Computed values

When Al-site Li in purple plague (AuAl2) (Fm-3m) (1 in every 32 substituted) is calculated with DFT (r2SCAN), the cell length a is 6.012 Å, the ⟨d⟩ from the doped site to its 4 NNs is 2.656 Å and the ΔV/V (per-atom volumes) is 0.077 %.
When Ti-site Ag in Al4TaTi (Cmcm) (1 in every 6 substituted) is calculated with DFT (r2SCAN), the cell length a is 3.917 Å, the unit-cell edge length b is 12.14 Å, the lattice constant c is 8.007 Å, the ⟨d⟩ from the doped site to its 12 NNs is 2.836 Å and the ΔV/V (per-atom volumes) is 0.509 %.
When S-site Sn in rock salt cadmium sulfide (Fm-3m) (1 in every 16 substituted) is calculated with DFT (PBEsol), the cell length a is 5.441 Å, the ⟨d⟩ from the doped site to its 6 NNs is 2.856 Å and the ΔV/V (per-atom volumes) is 2.487 %.
When BaZn2GaP (I4mm) is calculated with DFT (r2SCAN), the cell length a is 4.529 Å and the lattice constant c is 10.20 Å.
We ran DFT (r2SCAN) on Si-site Nb in B20 cobalt monosilicide (1 in every 16 substituted) and found that its cell length a is 4.420 Å, its ⟨d⟩ from the doped site to its 13 NNs is 2.590 Å and its ΔV/V (per-atom volumes) is 2.535 %.
When N-site S (next to 3 Ta and 3 W) in N4TaW3 (P-6m2) (1 in every 16 substituted) is calculated with DFT (r2SCAN), the cell length a is 2.905 Å, the lattice constant c is 11.65 Å, the ⟨d⟩ from the doped site to its 6 NNs is 2.357 Å and the ΔV/V (per-atom volumes) is 3.063 %.
We ran DFT (r2SCAN) on S-site Sb in Cd2HgSTe2 (I-4m2) (1 in every 5 substituted) and found that its cell length a is 4.533 Å, its lattice constant c is 18.89 Å, its ⟨d⟩ from the doped site to its 4 NNs is 2.815 Å and its ΔV/V (per-atom volumes) is 1.911 %.
When AgCl6Li2Mn (P1) is calculated with DFT (r2SCAN), the cell length a is 6.271 Å, the unit-cell edge length b is 6.352 Å and the lattice constant c is 6.808 Å.
When V substituting for Zr in monoclinic ZrO2 (P21/c) (1 in 8) is calculated with hybrid DFT (HSE06), the cell length a is 5.119 Å, the unit-cell edge length b is 5.117 Å, the lattice constant c is 5.344 Å, the ⟨d⟩ from the doped site to its 7 NNs is 2.123 Å and the ΔV/V (per-atom volumes) is -1.457 %.
We ran DFT (r2SCAN) on Cd2HgSe2Te (P3m1) and found that its cell length a is 4.448 Å and its lattice constant c is 10.87 Å.
When O6Sb2U (C2/m) is calculated with rVV10, the cell length a is 13.58 Å, the unit-cell edge length b is 4.031 Å and the lattice constant c is 5.210 Å. Measurements on it find a = 13.49, b = 4.003, c = 5.142 Å (crystal structure determination, on the paper's own axes).
When Co-site Cu in Al5Co2Ni (R-3m) (doped with 12.5% copper) is calculated with DFT (r2SCAN), the cell length a is 2.717 Å, the lattice constant c is 51.47 Å, the ⟨d⟩ from the doped site to its 12 NNs is 2.614 Å and the ΔV/V (per-atom volumes) is -0.161 %.
When CrFe2O5 (C2/c) is calculated with DFT (PBEsol), the cell length a is 9.316 Å, the unit-cell edge length b is 4.812 Å and the lattice constant c is 6.863 Å.
When Ga-site Pb in Cu2Ga2SeTe3 (C2) (1 in every 8 substituted) is calculated with DFT (r2SCAN), the cell length a is 13.34 Å, the unit-cell edge length b is 5.969 Å, the lattice constant c is 5.968 Å, the ⟨d⟩ from the doped site to its 4 NNs is 2.922 Å and the ΔV/V (per-atom volumes) is 2.674 %.
When Pb substituting for Mo (next to 8 Ge and 2 Si) in MoGeSi (P4/mmm) (1 in 8) is calculated with DFT (r2SCAN), the cell length a is 3.327 Å, the lattice constant c is 8.181 Å, the ⟨d⟩ from the doped site to its 10 NNs is 2.884 Å and the ΔV/V (per-atom volumes) is 6.252 %.
When Sc-site Nb in zircon scandium vanadate (1 in every 6 substituted) is calculated with DFT (r2SCAN), the cell length a is 6.754 Å, the lattice constant c is 6.125 Å, the ⟨d⟩ from the doped site to its 8 NNs is 2.158 Å and the ΔV/V (per-atom volumes) is -0.658 %.